Simulation summary

compound  symmetry  case  observed  functional  theoretical smallest direct gap [eV]
Hf<sub>3</sub>SnO<sub>8</sub>  Amm2, No. 38  -  -  GLLB-SC  5.588
ordered Sc<sub>0.75</sub>In<sub>0.25</sub>N  C2/m, No. 12  -  -  HSE06  1.797
h-BN  P63/mmc  +1% biaxial strain in the (0001) plane  BN (hexagonal (layered), P63/mmc): smallest direct gap 6.42 eV (film, 300 K, photocurrent excitation spectroscopy)  HSE06@PBE  4.726
CdZn<sub>2</sub>S<sub>2</sub>Se  I-4m2, No. 119  +1% uniaxial strain parallel to [100]  -  AM05  1.272
CdZnSSe  P3m1, No. 156  lattice fixed to that of HgZnSSe  Cd0.5Zn0.5S0.5Se0.5 (wurtzite, P63mc): band gap 2.45 eV (film, 300 K, optical transmission)  PBE  0.603
CuAlAs<sub>2</sub>P<sub>2</sub>  C2, No. 5  -1.5% isotropic strain within the (001) plane  -  rev-vdW-DF2  1.290
Mo4SSeTe6  Pm  uniaxially strained by +1% along [010]  -  HSE06@PBE  1.119
LiMgHBr<sub>2</sub>  P2/m, No. 10  -  -  PBE+U  4.151